Computed values

CrSbSe3 (chromium antimony triselenide) (Pnma) / r²SCAN+rVV10 / magnetic Curie temperature: 142 K / mean-field estimate of the ordering temperature: 283 K / ΘCW: 283 K / energy width of the spin-wave spectrum: 75 meV / Dsw: 92 meV Å² / exchange stiffness A: 0.94 pJ/m; vs measured: Curie temperature 71 K (from Arrott plots of the magnetisation, on a single crystal)
Ti3NbFe (C2/m) / r²SCAN / μ_Fe: -1.22 μB